When CsCl-type MnPd is calculated with r2SCAN (remark: not the ground state), the cell volume per atom is 15.1 A^3/atom. In experiments on MnPd (Pm-3m), the volume is 15.63 Å³/atom (diffraction).

We ran r²SCAN+D3(BJ) on HfPtS4 (P-3m1) (+2% biaxial strain in the (0001) plane) and found that its cell volume per atom is 21.0 A^3/atom.

We ran r2SCAN on Lu2Rh2Sb (Immm) and found that its cell volume per atom is 20.1 A^3/atom.

When CaInBi2 (C2/m) is calculated with PET-MAD-S 1.6 (machine-learned potential), the cell volume per atom is 29.4 A^3/atom.

We ran optB88-vdW on AgTlSnCl6 (P312) and found that its cell volume per atom is 30.4 A^3/atom.

We ran PBEsol on MgAu2Al (Cm) and found that its cell volume per atom is 16.8 A^3/atom.

We ran PBEsol on MgSe (magnesium selenide) (P42/mnm) and found that its cell volume per atom is 27.3 A^3/atom.

When SnPtS2Te2 (P3m1) is calculated with r²SCAN+D3(BJ), the cell volume per atom is 25.3 A^3/atom.